DFT results

Compound	Symmetry	Case	Method	Calculated band gap Eg [eV]	measured
monoclinic ordered Ge0.5Si0.5O2	P2_1, #4	-	PBE+D3(BJ)	4.2	-
wurtzite InAs	P63mc	+1% biaxial strain in the (0001) plane, other dimensions held	PBEsol	0.0	InAs (wurtzite, P63mc): band gap = 0.44 eV (nanostructure, 300 K, polarized photocurrent spectroscopy)
α-PbO2-type SnO2	-	-	GW (G₀W₀@PBE)	2.7	SnO2 (Pbcn): band gap = 3.74 eV (film, optical transmission)
monoclinic Ta3NbCN3	Cm, #8	-	SCAN	0.0	-